Simulation summary

When Li5TaO5 [C2/m] is calculated with r2SCAN, the volume per atom is 9.7 Å³ per atom.
When Ba4Bi2O [I4mm] is calculated with r2SCAN+rVV10, the volume per atom is 37.1 Å³ per atom.
When beta-tetraphosphorus pentasulfide is calculated with r2SCAN+D4, the volume per atom is 23.2 Å³ per atom. In the lab, it shows a volume of 23.20 Å³/atom (diffraction).
When MnSe2O5 [C2/c] is calculated with r2SCAN+U, the volume per atom is 14.2 Å³ per atom. Experiment gives MnSe2O5 (Pbcn) a volume of 14.21 Å³/atom (diffraction).
We ran r2SCAN on CaAg2S2 [P-3m1] and found that its volume per atom is 20.7 Å³ per atom.
When Na3LaO3 [Pm-3m] is calculated with r2SCAN, the volume per atom is 16.4 Å³ per atom.
When cubic zinc sulfide is calculated with r2SCAN+rVV10, the volume per atom is 19.3 Å³ per atom. In the lab, it shows a volume of 19.78 Å³/atom (diffraction).
We ran r2SCAN+U on Ca2VO3 [P-3m1] and found that its volume per atom is 12.3 Å³ per atom.
We ran r2SCAN on Mn3Fe3Ga2 [Pmmm] and found that its volume per atom is 13.1 Å³ per atom.
We ran rev-vdW-DF2 on alpha-arsenic and found that its volume per atom is 22.2 Å³ per atom. In the lab, it shows a volume of 21.53 Å³/atom (diffraction).
When AgCuS (silver copper sulfide) [Pnma] is calculated with HSE06+D3, the volume per atom is 16.6 Å³ per atom. As measured, AgCuS (Pmc21) has a volume of 17.63 Å³/atom (120 K, diffraction).
We ran r2SCAN on Sr3BiO6 [R-3] and found that its volume per atom is 17.5 Å³ per atom.
We ran PBE0 on Magnéli phase V5O9 and found that its volume per atom is 10.1 Å³ per atom. In experiments on it, the volume is 10.09 Å³/atom (diffraction).
When FeCrTeO6 [P4_2nm] is calculated with r2SCAN, the volume per atom is 10.6 Å³ per atom.
We ran r2SCAN+rVV10 on gamma-barium pentafluoroaluminate and found that its volume per atom is 13.1 Å³ per atom. As measured, BaAlF5 (P21) has a volume of 13.47 Å³/atom (diffraction).
When Th4Ge3N2 [I4/mmm] is calculated with r2SCAN, the volume per atom is 22.9 Å³ per atom.
We ran r2SCAN+U on PdCrTiO6 [P4_2nm] and found that its volume per atom is 10.2 Å³ per atom.
We ran r2SCAN+rVV10 on MgInAlTe4 [I-4] and found that its volume per atom is 33.4 Å³ per atom.
When Rh2O3 (rhodium(III) oxide) [R-3c] is calculated with r2SCAN, the volume per atom is 10.6 Å³ per atom.
When Rb2WBr6 [Fm-3m] is calculated with r2SCAN, the volume per atom is 33.2 Å³ per atom. Experiment gives Rb2WBr6 (Fm-3m) a volume of 32.06 Å³/atom (diffraction).
We ran r2SCAN+rVV10 on CsGe3As3 [Pnma] and found that its volume per atom is 27.2 Å³ per atom.
We ran r2SCAN on half-Heusler TiPtSn [F-43m] and found that its volume per atom is 19.8 Å³ per atom. Measurements on it find a volume of 19.48 Å³/atom (diffraction).
We ran r2SCAN on ScZr5N6 [C2/m] and found that its volume per atom is 11.9 Å³ per atom.
When Ti4BN2 [Cmcm] is calculated with r2SCAN, the volume per atom is 11.0 Å³ per atom.